{"compound": "CrV2WN4", "space_group": "P-6m2", "system": "-1.5% uniaxial strain along [0001]", "method": "r²SCAN", "volume per atom [Å^3/atom]": 8.8}
{"compound": "Ir₆Y₂B", "space_group": "Fm3̄m", "system": "-2% (001) biaxial strain", "method": "PET-MAD-S 1.6 (machine-learned potential)", "volume per atom [Å^3/atom]": 15.1}
{"compound": "CdZn₂Y₂", "space_group": "P4/mbm", "method": "HSE06", "volume per atom [Å^3/atom]": 23.2}
{"compound": "Al₅NiCoTa", "space_group": "Pmm2", "method": "SOGGA11", "volume per atom [Å^3/atom]": 14.6}
{"compound": "MgHg2STe2", "space_group": "Cm", "method": "HSE06", "volume per atom [Å^3/atom]": 31.2}
{"compound": "γ-lead tetragermanate", "system": "under uniaxial strain of +2.4% in the [100] direction", "lab value": "unstrained PbGe4O9 (C2): volume 12.59 Å³/atom (diffraction)", "method": "PET-MAD-S 1.6 (machine-learned potential)", "volume per atom [Å^3/atom]": 12.9}
{"compound": "In₆Mg₂N", "space_group": "Fm3̄m", "method": "HSE06", "volume per atom [Å^3/atom]": 23.8}
{"compound": "Ni₆CoFeB₄", "space_group": "Amm2", "system": "under 4 GPa pressure", "method": "PET-OMat-S (machine-learned potential)", "volume per atom [Å^3/atom]": 8.6}